DFT results

PBE+U gives monoclinic Li<sub>4</sub>VF<sub>8</sub> (P2, no. 3) a cell volume per atom of 11.9 Å³/atom.

PBEsol predicts that trigonal Ag<sub>2</sub>CuSn (P3m1, no. 156) (P = 20 GPa) has a cell volume per atom of 15.2 Å³/atom.

MACE-MPA-0 (machine-learned potential) predicts that orthorhombic Mn<sub>2</sub>CoO<sub>3</sub> (Immm, no. 71) (biaxially strained by -0.8% in the (001) plane) has a cell volume per atom of 11.1 Å³/atom.

PBE gives hexagonal La<sub>2</sub>Pd<sub>4</sub>Ga<sub>3</sub>Al<sub>3</sub> (P6/mmm, no. 191) (biaxially strained by -1% in the (10-10) plane) a cell volume per atom of 18.7 Å³/atom.

SevenNet-l3i5 (machine-learned potential) gives Fe2Pd (P-6m2) a cell volume per atom of 13.5 Å³/atom.

r2SCAN gives tetragonal KBa<sub>4</sub>Sb<sub>3</sub>O (I4/mcm, no. 140) a cell volume per atom of 36.7 Å³/atom.

rigid-ion Morse (force field) predicts that rhombohedral ScAlO<sub>3</sub> (R32, no. 155) (+1% [0001] uniaxial strain) has a cell volume per atom of 10.1 Å³/atom. Experimentally, unstrained ScAlO3 (Pnma) has a volume of 9.30 Å³/atom (293 K, diffraction).

PBEsol predicts that Pb2ZrSnO6 (Cm) (+2.4% biaxial strain in the (001) plane) has a cell volume per atom of 14.5 Å³/atom.

optB88-vdW predicts that trigonal Sc<sub>2</sub>InGaSe<sub>6</sub> (P-3m1, no. 164) has a cell volume per atom of 26.7 Å³/atom.

LDA predicts that NbS2 (R3m) (at 8 GPa) has a cell volume per atom of 16.3 Å³/atom.

r2SCAN gives Pd2Ni2SiGe3 (Pm) a cell volume per atom of 14.4 Å³/atom.

r2SCAN predicts that tetragonal NiCu<sub>2</sub>Zn (P4/mmm, no. 123) (biaxially strained by +1% in the (001) plane) has a cell volume per atom of 11.6 Å³/atom. In experiments on unstrained NiCu2Zn (P4/mmm), the volume is 12.01 Å³/atom (diffraction).

PBE predicts that hexagonal ordered HgS<sub>0.5</sub>Se<sub>0.5</sub> (P6<sub>3</sub>mc, no. 186) has a cell volume per atom of 29.1 Å³/atom.

PET-MAD-S 1.6+D3(BJ) (machine-learned potential) predicts that trigonal ZnGeN<sub>2</sub> (P3m1, no. 156) has a cell volume per atom of 11.4 Å³/atom. In the lab, ZnGeN2 (Pna21) shows a volume of 11.40 Å³/atom (diffraction).

rigid-ion Morse (force field) gives orthorhombic Li<sub>2</sub>SiO<sub>3</sub> (Cmc2<sub>1</sub>, no. 36) a cell volume per atom of 10.0 Å³/atom. Experiment gives Li2SiO3 (Cmc21) a volume of 9.84 Å³/atom (diffraction).

r2SCAN predicts that cubic Ag<sub>2</sub>PdAl (F-43m, no. 216) has a cell volume per atom of 15.8 Å³/atom.

LAK predicts that Cu4SbAs (P4mm) (+2.25% biaxial strain in the (001) plane) has a cell volume per atom of 16.5 Å³/atom.

r2SCAN gives monoclinic AuCu<sub>2</sub>Sn<sub>3</sub> (Cm, no. 8) (biaxially strained by -1.5% in the (001) plane) a cell volume per atom of 19.8 Å³/atom.

LDA predicts that trigonal ZrS<sub>2</sub> (P-3m1, no. 164) has a cell volume per atom of 20.9 Å³/atom.

LAK predicts that KLaSTe (R3m) has a cell volume per atom of 34.6 Å³/atom.

LDA predicts that Ge2Sb2Se2Te3 (Cm) (+4.5% biaxial strain in the (001) plane) has a cell volume per atom of 30.6 Å³/atom.

PBE gives hexagonal Ta<sub>2</sub>TiN<sub>3</sub> (P-6, no. 174) a cell volume per atom of 11.2 Å³/atom.

PET-MAD-S 1.6+D3(BJ) (machine-learned potential) predicts that orthorhombic Rb<sub>2</sub>Ca<sub>2</sub>Cl<sub>5</sub>Br (Cmmm, no. 65) has a cell volume per atom of 31.3 Å³/atom.

PBEsol gives hcp Ni (P63/mmc) (no spin) a cell volume per atom of 10.4 Å³/atom. Measurements on Ni (Fm-3m) find a volume of 10.94 Å³/atom (293 K, diffraction).

AM05 predicts that tetragonal Ga<sub>2</sub>AsBi (P-4m2, no. 115) (biaxially strained by -2.25% in the (110) plane) has a cell volume per atom of 27.0 Å³/atom.

SevenNet-l3i5 (machine-learned potential) gives orthorhombic Na<sub>2</sub>LiS<sub>3</sub> (Amm2, no. 38) a cell volume per atom of 21.2 Å³/atom.

r2SCAN predicts that K3B2Ta2NbO12 (Amm2) has a cell volume per atom of 13.2 Å³/atom.

GFN1-xTB (tight binding) predicts that trigonal PtS<sub>2</sub> (P-3m1, no. 164) has a cell volume per atom of 16.2 Å³/atom. As measured, it has a volume of 18.26 Å³/atom (diffraction).

rSCAN predicts that rhombohedral CsLaCl<sub>4</sub> (R-3m, no. 166) (P = 3 GPa) has a cell volume per atom of 30.6 Å³/atom.

PBEsol predicts that HfWO5 (I4mm) has a cell volume per atom of 19.2 Å³/atom.

r2SCAN gives rhombohedral TaRe<sub>3</sub>S<sub>4</sub>Te<sub>4</sub> (R3m, no. 160) a cell volume per atom of 22.3 Å³/atom.

PBE predicts that orthorhombic Ru<sub>3</sub>Ag (Immm, no. 71) has a cell volume per atom of 15.2 Å³/atom.